| Compound | Space group | System | Method | Remark | Result | expt. |
|---|---|---|---|---|---|---|
| AlCdInO4 | R3m | +0.8% (11-20) biaxial strain | revPBE+D3 | - | calculated Eg (direct) 1.143 eV | - |
| As4In5N | R3m | - | DFT (PBEsol) | - | density of states within about 0.2 eV of the Fermi energy 0.097 states/eV per atom | - |
| O4SiSn | P21/c | +1% uniaxial deformation along [100] | rigid-ion Morse (force field) | - | strain energy Es 1.039 meV/atom; applied uniaxial stress (σ > 0 for tension) 3.303 GPa | - |
| Pt2Mo-type Ni2V | Immm | +2% uniaxial deformation along [100] | SCAN | - | density of states within about 0.2 eV of the Fermi energy 0.844 states/eV per atom; average electron speed at the Fermi level 3.385 10⁵ m/s | - |
| Se7TeW4 | Pm | +0.8% (001) biaxial strain | r2SCAN+D3(BJ) | - | strain energy Es 1.818 meV/atom; ⟨σ∥⟩ (tension positive) 1.767 GPa | - |
| MnCoNiSi | F-43m | - | DFT (PBEsol) | - | density of states within about 0.2 eV of the Fermi energy 0.919 states/eV per atom; average electron speed at the Fermi level 2.923 10⁵ m/s; spin polarization near EF -45.47 %; largest atomic spin magnetic moment 3.125 μB | - |
| B1 OZn | - | shear strain of +4.5% between the [110] and [001] directions | DFT (r2SCAN) | - | calculated Eg (direct) 2.833 eV | unstrained OZn (P63mc): band gap = 3.4 eV (0 K) |
| Pb5STe4 | I4/mmm | - | PET-MAD-S 1.6 (machine-learned potential) | - | elastic tensor component C44 9.68 GPa; Hill-averaged Poisson ratio 0.282; longitudinal acoustic velocity (polycrystalline average) 2.926 km/s; polycrystalline shear wave velocity 1.611 km/s; Debye temperature (elastic) 165.8 K | - |
| GeNbSi5W2 | Cm | - | PET-OMat-S (machine-learned potential) | - | minimum optical phonon frequency ω_min at the Γ point (imaginary modes negative) 120.4 cm^-1 | - |
| Ba2Ag2PSb | P-6m2 | on the lattice of Ba2Ag2PAs | SevenNet-0 (machine-learned potential) | - | K0 65 GPa | - |
| NiTi | P4/nmm | +1% (001) biaxial strain | DFT (r2SCAN) | - | electronic density of states at the Fermi level N(EF) 1.180 states/eV per atom; average electron speed at the Fermi level 2.109 10⁵ m/s | - |
| Ge2PdPt | Pmn21 | +1% uniaxial deformation along [100] | DFT (PBE) | - | volume per atom 16.8 Å³ per atom | - |
| N5Nb3Ta2 | R-3m | - | MS2 | - | volume per atom 10.6 Å³ per atom | - |
| Ni4GeSi3 | Amm2 | -0.75% biaxial strain in the (001) plane | DFT (PBEsol) | - | volume per atom 11.6 Å³ per atom | - |
| Al3CuIn2O8 | Cm | under biaxial strain of +1.6% in the (001) plane, other dimensions fixed | DFT (PBE) | - | largest atomic spin magnetic moment 0.100 μB; strain energy Es 6.335 meV/atom; ⟨σ∥⟩ (tension positive) 5.395 GPa | - |
| CoFePt | P3m1 | - | DFT (r2SCAN) | doubtful: it includes the strain energy of another functional's geometry | E_f -0.06 eV/atom | - |
| wurtzite InP | P63mc | - | GFN1-xTB (tight binding) | - | elastic tensor component C44 20.35 GPa; Hill-averaged Poisson ratio 0.333; empirical-model Hv 3.832 GPa; longitudinal acoustic velocity (polycrystalline average) 4.733 km/s; polycrystalline shear wave velocity 2.366 km/s; Debye temperature (elastic) 264.4 K | InP (F-43m): Poisson's ratio = 0.36, longitudinal speed of sound = 4.99 km/s, transverse speed of sound = 3.08 km/s; InP (sphalerite, F-43m): Debye temperature = 412 K (140 K, calorimetric, from heat capacity at the stated temperature); InP (zincblende, F-43m): Knoop hardness = 535 kgf/mm² (300 K) |
| InPO4 | I41/amd | - | DFT (PBEsol) | - | density 5.244 g/cc; average nearest-neighbour interatomic distance 1.662 Å; lattice parameter a 6.708 Å; lattice constant c 5.905 Å; average nearest-neighbor distance at the 8-coordinate In site 2.255 Å | InPO4 (Cmcm): density = 4.9 g/cm³ |
| NaCl-type CHf | - | 20 GPa | DFT (PBEsol) | - | volume per atom 11.4 Å³ per atom | - |
| CdHgSSe | P3m1 | -2% (0001) biaxial strain | Stillinger-Weber (force field) | without LO-TO splitting | ω_max(Γ) 351 cm^-1 | - |
| Co4DyFe | P-6m2 | - | DFT (PBEsol) | - | density 9.563 g/cc; average nearest-neighbour interatomic distance 2.462 Å; lattice parameter a 4.823 Å; lattice constant c 3.914 Å; mean first-shell distance at the Co site 2.405 Å | - |
| CoPd | R-3m | -1% uniaxial deformation along [0001] | RPBE | - | density of states within about 0.2 eV of the Fermi energy 1.081 states/eV per atom; average electron speed at the Fermi level 3.543 10⁵ m/s; spin polarization near EF -75.41 %; largest atomic spin magnetic moment 1.901 μB | unstrained CoPd (alloy, Fm-3m): ordered moment = 2 μB (for Co, neutron diffuse scattering) |
| FeO2Zn | P4/mmm | - | MACE-MPA-0 (machine-learned potential) | - | minimum optical phonon frequency ω_min at the Γ point (imaginary modes negative) -290.7 cm^-1 | - |
| O3SrV | Pm-3m | in the SrMoO3 lattice | DFT (PBEsol) | - | density of states within about 0.2 eV of the Fermi energy 0.374 states/eV per atom | - |
| CuMgP | Pnma | +1% (100) biaxial strain | SevenNet-l3i5 (machine-learned potential) | - | volume per atom 15.1 Å³ per atom | - |
| Co12NbTa2W | I4/mmm | +0.8% (001) biaxial strain | DFT (PBEsol) | - | lattice parameter a 7.228 Å; lattice constant c 7.113 Å; density 12.03 g/cc; average nearest-neighbour interatomic distance 2.519 Å; shortest Ta–neighbor distance in the first coordination shell 2.540 Å; first-shell Ta bond distance (max.) 2.557 Å | - |
| GaInS2 | P-6m2 | - | GW (G0W0 from PBE) | - | calculated Eg (direct) 1.828 eV | - |
| B27 SiTi | - | - | DFT (PBE) | - | volume per atom 14.9 Å³ per atom | - |
| CFKO3Sr | P-6m2 | -2% (0001) biaxial strain | DFT (PBE) | - | strain component in the direction normal to (0001) 0.811 % | - |
| AgY | Pm-3m | - | PET-OMat-S (machine-learned potential) | without LO-TO splitting | ω_max(Γ) 118 cm^-1 | - |
| Mo3N6Ti2Zr | P3m1 | - | SevenNet-l3i5 (machine-learned potential) | - | volume per atom 10.5 Å³ per atom | - |
| ErFeO3 orthoferrite | - | - | PBE+U | - | lattice parameter a 5.609 Å; lattice parameter b 7.668 Å; lattice constant c 5.279 Å | a = 5.593, b = 7.602, c = 5.269 Å (295 K, powder XRD, on the paper's own axes) |